compound, symmetry, system, functional, remark, highest-frequency Γ mode without LO–TO splitting [cm-1], observed
Mn₃SnGe₂, P6/mmm, -, r²SCAN, without LO-TO splitting, 306, -
In4SnO8, C2/m, "-2.4% uniaxial strain along [001], other dimensions held", r²SCAN, without LO-TO splitting, 734, -
AlBAs₂, P4̄m2, -, GGA-PBEsol, without LO-TO splitting, 621, -
TlNaCdO₂, C2/m, -, MACE-MPA-0 (machine-learned potential), without LO-TO splitting, 467, -
Mo₃SSe₄Te, Cm, -2.4% biaxial strain in the (100) plane, r2SCAN+D3(BJ), without LO-TO splitting, 406, -
ScI₃, R3̄, "+3% biaxial strain in the (0001) plane, other dimensions held", PET-OMat-S+D3(BJ) (machine-learned potential), without LO-TO splitting, 241, -
Cr₄In, I4/m, -, GGA-PBEsol, without LO-TO splitting, 311, -
Al3Ga2As5, R3m, -, GFN1-xTB (tight binding), without LO-TO splitting, 358, -
AuIn, Pnma, -, GGA-PBEsol, without LO-TO splitting, 147, -
Cd₂PbS₂Te, Imm2, on the lattice of Cd2HgS2Te, r²SCAN, without LO-TO splitting, 312, -
VRh, Cmmm, -0.8% uniaxial strain along [001], SevenNet-l3i5 (machine-learned potential), without LO-TO splitting, 250, -
BaO, F4̄3m, -, r²SCAN, without LO-TO splitting, 265, BaO (Fm-3m): highest zone-centre phonon = 146 cm⁻¹ (infrared TO mode)
ordered Sc₀.₅Ga₀.₅N, Amm2, -, r²SCAN, without LO-TO splitting, 696, -
Sr6Cu2AuBi3, Immm, on the lattice of Ca6Cu2AuBi3, PET-MAD-S 1.6 (machine-learned potential), without LO-TO splitting, 163, -
MgMnNi₄Au₂N₂, I4/mmm, -3% biaxial strain in the (100) plane, GGA-PBEsol, not the ground state; without LO-TO splitting, 720, -
V2NbMo, P4/mmm, -, MACE-MPA-0 (machine-learned potential), without LO-TO splitting, 243, -
AuLiCuPSe₄, I4̄, +0.5% uniaxial strain along [001], PET-MAD-S 1.6 (machine-learned potential), without LO-TO splitting, 378, -
B₇P₃As₂Sb₂, R3m, -, GGA-PBEsol, without LO-TO splitting, 794, -
Hf₂GeN, P6₃/mmc, -, SevenNet-l3i5 (machine-learned potential), without LO-TO splitting, 412, -
In2Ga2AlP5, R3m, -, GFN1-xTB (tight binding), without LO-TO splitting, 390, -
AgTaCl6, R-3, +0.75% biaxial strain in the (0001) plane, HSE, without LO-TO splitting, 380, -
Cd₂Zn₄S₅Se, R3m, -, HSE, without LO-TO splitting, 340, -
CaMg₂Hg₂, I4/mmm, -, r²SCAN, without LO-TO splitting, 267, -
MoV₂C₂, R3̄m, -, GGA-PBEsol, without LO-TO splitting, 652, -
BaPt4Cd, F-43m, "+2% biaxial strain in the (001) plane, other dimensions held", PET-MAD-S 1.6 (machine-learned potential), without LO-TO splitting, 174, -
Mg₂Pd₂Al, Immm, "+1.5% uniaxial strain along [001], other dimensions held", EAM (force field), doubtful: it relaxed to a cell whose proportions differ from the given one's by over 8%; without LO-TO splitting, 295, -
Sr3Al2As3P, C2, +1.2% uniaxial strain along [100], PET-OMat-S (machine-learned potential), without LO-TO splitting, 377, -
ordered Sc₀.₂₅In₀.₂₅Al₀.₅N, C2/m, -, r²SCAN, without LO-TO splitting, 675, -
Ba2CuAu, P63/mmc, "+1.5% uniaxial strain along [1-100], other dimensions held", CHGNet 0.3.0 (machine-learned potential), without LO-TO splitting, 103, -
Ta2NbRu6Pt3, C2/m, at 8 GPa, SevenNet-0 (machine-learned potential), without LO-TO splitting, 205, -
SrCaMgPAs, Cmc2₁, at 0.5 GPa, MACE-MPA-0 (machine-learned potential), without LO-TO splitting, 302, -
ZrPtIn, P6̄2m, -, SevenNet-0 (machine-learned potential), without LO-TO splitting, 167, -